Mn$_{2}$Se$_{3}$ (P2$_{1}$/m, monoclinic) | HSE06 hybrid DFT | max. atomic spin moment m$_{s}$ 4.286 Bohr magnetons
K$_{2}$TiWN$_{4}$ (I$\bar{4}$, tetragonal) | PBEsol0+SOC | volume 16.9 Å³ per atom
CO$_{2}$ (carbon dioxide) (P4$_{2}$/mnm, tetragonal) | rVV10 (remark: without LO-TO splitting) | top zone-centre optical mode 2304 1/cm [measured: CO2 (alpha-CO2 (cubic), Pa-3): highest zone-centre phonon = 2344 cm⁻¹ (film, 65 K, infrared transmission spectroscopy)]
Mg$_{4}$STe$_{3}$ (R3m, rhombohedral) | rMS-RPBEl | volume 31.9 Å³ per atom
Ti6IrBi (Pm-3, cubic), at 3 GPa | HISS | volume 16.4 Å³ per atom
Ag$_{3}$AuZn$_{2}$O$_{8}$ (P$\bar{1}$, triclinic), lattice parameters set to Ag$_{3}$AuCd$_{2}$O$_{8}$ values | GW (G0W0@HSE06) | theoretical E$_{g}$ 2.50 eV
VCrPt$_{6}$ (P4/mmm, tetragonal) | MACE-MPA-0 (machine-learned potential) | frequency of the lowest Γ-point optical mode (negative values denote imaginary frequencies) 71.50 1/cm
Au2Si (Fm-3m) | PET-OMat-S (machine-learned potential) | isotropic aggregate V$_{P}$ 3.336 km/s | transverse wave speed c$_{T}$ in a polycrystalline solid 1.493 km/s | Debye temperature (elastic) 189.7 K
CrPd$_{3}$ (I4/mmm, tetragonal), at 2.5 GPa | GGA-PBEsol | net magnetization 0.65 μ_B/atom
La2Pd4GaAl3 (P-4m2), -1.2% uniaxial strain along [001] | r2SCAN+SOC | electronic density of states near the Fermi level (within about 0.2 eV) 0.600 states/eV per atom | ΔE vs. the undeformed cell 0.278 meV/atom | uniaxial stress σ (positive in tension) -0.571 GPa
cubic DyNi2Pb (Fm-3m) | MACE-MPA-0 (machine-learned potential) | volume 17.9 Å³ per atom
Ir$_{2}$PtNi (Pmm2, orthorhombic) | optB88-vdW | electronic density of states near the Fermi level (within about 0.2 eV) 1.205 states/eV per atom | average Fermi velocity 3.157 10⁵ m/s
ScBiO$_{3}$ (C2/m, monoclinic) | GGA-PBEsol | volume 14.1 Å³ per atom [measured: ScBiO3 (C2): volume = 13.73 Å³/atom (diffraction)]
V$_{2}$CrRuN$_{4}$ (P3m1, trigonal), -3.6% strain applied along the [1$\bar{1}$00] axis | PET-OMAD-S (machine-learned potential) | ΔE vs. the undeformed cell 16.03 meV/atom | uniaxial stress σ (positive in tension) -17.56 GPa
Ta$_{2}$O$_{5}$ (tantalum pentoxide) (Pnma, orthorhombic), lattice parameters set to V$_{2}$O$_{5}$ values | GGA-PBEsol | median optical excitation energy 7.906 eV
NbCo3Si5 (I-4m2) | GGA-PBEsol | formation enthalpy -0.55 eV atom⁻¹
Hf4Ti2SiGe3 (Amm2), -1.2% uniaxial strain along [100] | r2SCAN meta-GGA | theoretical E$_{g}$ 0.00 eV
NbMo (Pm$\bar{3}$m, cubic), -1% strain applied along the [110] axis | PET-OMAD-S (machine-learned potential) | volume 16.3 Å³ per atom
Sb2S2Se (Immm) | PET-OMat-S (machine-learned potential) (remark: without LO-TO splitting) | top zone-centre optical mode 226 1/cm
Ba$_{5}$Hg (C2/m, monoclinic) | r2SCAN meta-GGA | volume 55.0 Å³ per atom
GaAl$_{4}$Sb$_{2}$As$_{3}$ (I$\bar{4}$m2, tetragonal) | MACE-MPA-0 (machine-learned potential) | bulk modulus B 65 GPa
RuFe$_{3}$Cd$_{4}$ (P4/mmm, tetragonal) | PET-OMat-S (machine-learned potential) (remark: without LO-TO splitting) | top zone-centre optical mode 201 1/cm
IrGe (P6$_{3}$mc, hexagonal) | GGA-PBEsol | volume 20.5 Å³ per atom [measured: IrGe (Pnma): volume = 15.37 Å³/atom (diffraction)]
MnCoGe (I4mm, tetragonal) | PBEsol+SOC | net magnetization 0.98 μ_B/atom [measured: MnCoGe (orthorhombic TiNiSi-type, Pnma): saturation moment per atom = 1.287 μB (literature measurement)]
CdSc$_{2}$Zr (P4/mmm, tetragonal), (001)-plane biaxial strain: +1.5% | r2SCAN meta-GGA | a 3.347 Å | lattice parameter c 8.268 Å | mass density 5.261 g/cm³ | nearest-neighbor distance averaged over all atoms 3.116 Å | shortest Zr nearest-neighbour distance 3.196 Å | maximum first-shell Zr–neighbour separation r$_{max}$ 3.347 Å
GdPd2In3 (P6/mmm) | r2SCAN meta-GGA | volume 21.4 Å³ per atom
CdN$_{6}$ (P2$_{1}$/c, monoclinic), lattice parameters set to ZnN$_{6}$ values | rev-vdW-DF2 | nearest-neighbor distance averaged over all atoms 1.327 Å | avg. NN distance at the Cd site (4 neighbors) 2.321 Å
LaAu2InO4 (C2/m) | optPBE-vdW (remark: doubtful) | m$_{h}$* (harmonic average over directions) 2.976 m0
Pb$_{4}$MgSe$_{2}$Te$_{3}$ (I4mm, tetragonal) | HSE06 hybrid DFT | theoretical E$_{g}$ 0.93 eV
Al$_{4}$SnGeTe$_{2}$ (I$\bar{4}$, tetragonal), +2.4% strain applied along the [110] axis | ωB97X | theoretical E$_{g}$ 5.31 eV
MoTaS$_{2}$Se$_{2}$ (P$\bar{6}$m2, hexagonal) | rev-vdW-DF2 | formation enthalpy -0.94 eV atom⁻¹
Nb2Mn3Au (P63/mmc) | PET-OMat-S (machine-learned potential) | frequency of the lowest Γ-point optical mode (negative values denote imaginary frequencies) 66.33 1/cm